First-principles data

The (010) face of Sn₂Pd₄Ca₃ (C2/m) (9.0 Å film) was studied in vdW-DF2 (remark: doubtful: it includes the strain energy of another functional's geometry), where its specific surface energy equals 0.7 J m-2.
GaAl7As4Sb4 (R3) was studied in DFT-PBEsol, where its calculated energy gap between occupied and unoccupied states equals 0.066 eV.
The (101̄0) face of MoZr₂B₆ (P6/mmm) (18.6 Å film) was studied in DFT (LDA) (remark: doubtful: it includes the strain energy of another functional's geometry), where its specific surface energy equals 3.2 J m-2.
MoTi₃C₄ (I4/mmm) was studied in hybrid DFT (HSE06) (remark: doubtful: it includes the strain energy of another functional's geometry), where its formation energy equals -0.8 eV atom⁻¹.
Within hybrid DFT (HSE06), an indium substitutional on tin in Sn₂Ni₅Pt (I4/mmm) (1 in 8) is found to have a density of states N(E) averaged over approximately EF ± 0.4 eV of 0.475 states/eV per atom.
A neutral zirconium monovacancy in Zn₄FeZr (F4̄3m) (24-atom cell) was studied in DFT (LDA), where its total spin magnetic moment of the cell equals 4 μB and its maximum spin magnetic moment on a single atom equals 1.631 μB.
NbZrNO₃ (P2₁) was studied in DFT-PBEsol (remark: doubtful), where its me* equals 2.38 mₑ.
Within hybrid DFT (HSE06), a silver substitutional on palladium in Zn₄PdIr₂ (I4/mmm) (1 in 4) is found to have a density of states N(E) averaged over approximately EF ± 0.4 eV of 0.191 states/eV per atom.
A neutral Ar interstitial in La2PtPdP2 (P-6m2) (24-atom cell) was studied in r²SCAN+SOC, where its density of states N(E) averaged over approximately EF ± 0.4 eV equals 0.295 states/eV per atom.
As measured, BaGe2 (I41/amd) has a volume of 27.76 Å³/atom (diffraction). BaGe2 (Cmmm) was studied in SOGGA, where its volume per atom equals 27 A^3/atom.
The (010) face of barium monosilicide (Pnma) (8.1 Å film) was studied in DFT-PBEsol, where its specific surface energy equals 0.7 J m-2.
A nitrogen substitutional on carbon in ZnTa₃C₂ (P6₃/mmc) (1 in 16) was studied in DFT (r2SCAN), where its a-axis lattice constant equals 3.128 Å, its unit-cell parameter c equals 18.67 Å, its average distance from the dopant site to its 6 nearest neighbors equals 2.209 Å and its change in cell volume per atom equals -0.336 %.
HgAg₂GeS₃Te (Cm) was studied in PET-OMAD-S (machine-learned potential), where its bulk modulus K equals 47 GPa.
CuHfGe₂ (P4/nmm) was studied in DFT-PBEsol, where its density of states N(E) averaged over approximately EF ± 0.4 eV equals 0.362 states/eV per atom.
The (110) face of Al₂NiIr₂Ru₃ (P4/mmm) (5.8 Å film) was studied in DFT (r2SCAN), where its density of states N(E) averaged over approximately EF ± 0.2 eV equals 1.034 states/eV per atom.
Within DFT (LDA), a neutral native bromine interstitial in Al₂Te₂ClBr (Cm) (36-atom cell, from the pure elements) (remark: doubtful: it includes the strain energy of another functional's geometry) is found to have an E_f of -0.1 eV.
Within DFT-PBEsol, a boron substitutional on carbon in TlTi₂C MAX phase (1 in 8) is found to have a density of states N(E) averaged over approximately EF ± 0.4 eV of 0.403 states/eV per atom.
A neutral Ta vacancy in alpha-CTa2 (P-3m1) (27-atom cell, Ta-rich) was studied in DFT (r2SCAN), where its E_f equals 5.2 eV.
Within DFT (r2SCAN), HgPb₅Te₆ (C2/m) is found to have a volume per atom of 34 A^3/atom.
Within r²SCAN+SOC, a tin substitutional on calcium in dicalcium cuprate (Immm) (1 in 10) is found to have a density of states N(E) averaged over approximately EF ± 0.4 eV of 0.149 states/eV per atom.
A neutral calcium monovacancy (site 2 of 3) in Zn₄AuCa₅ (P4/mmm) (40-atom cell) was studied in r²SCAN+SOC, where its density of states N(E) averaged over approximately EF ± 0.4 eV equals 0.647 states/eV per atom.
Within evGW0@r²SCAN, γ-Ta₂Ba₄O₉ (P6₃/m) is found to have a calculated largest gap near EF of 5.682 eV and a calculated energy gap between occupied and unoccupied states of 5.682 eV.
A neutral Cd interstitial in Cd5HgS4Te2 (P1) (24-atom cell, from the pure elements) was studied in DFT-PBEsol, where its E_f equals 1.0 eV.
In the lab, SnO2 (P42/mnm) shows a band gap of 3.5 eV (approximate). Within HISS, tin dioxide (Pnma) is found to have a calculated energy band gap of 4.3 eV.
ZnAl3 (P4/mmm) was studied in DFT-PBEsol, where its volume per atom equals 16 A^3/atom.
GaAl₃Ba₂O₈ (P3) was studied in DFT-PBEsol, where its volume per atom equals 15 A^3/atom.
Lu substituting for Sc (next to 3 La and 9 Sc) in La2Sc3 (R-3m) (1 in 21) was studied in DFT (r2SCAN), where its a-axis lattice constant equals 3.484 Å, its unit-cell parameter c equals 41.47 Å, its average distance from the dopant site to its 12 nearest neighbors equals 3.445 Å and its change in cell volume per atom equals 0.470 %.
Within OFR2, FeNbP (Pnma) is found to have a calculated energy band gap of 0.0 eV.
In₃CuCo (P3m1) was studied in r²SCAN+rVV10, where its density of states N(E) averaged over approximately EF ± 0.4 eV equals 0.403 states/eV per atom.
The (001) face of Ag₂K₂GeS₄ (Fddd) (10.4 Å film) was studied in HSE12s (remark: doubtful: it includes the strain energy of another functional's geometry), where its specific surface energy equals 0.2 J m-2.
Within hybrid DFT (HSE06), AlGa₄BAs₄Sb₂ (Cm) is found to have an average nearest-neighbor distance around B (CN = 4) of 2.220 Å and an average nearest-neighbor distance around Al (CN = 4) of 2.516 Å.
A neutral silicon vacancy (site 5 of 7) in silicon (P222₁) (72-atom cell) was studied in hybrid DFT (HSE06), where its average displacement of first-nearest-neighbor atoms away from the defect site equals -0.215 Å and its maximum host-atom displacement equals 0.402 Å.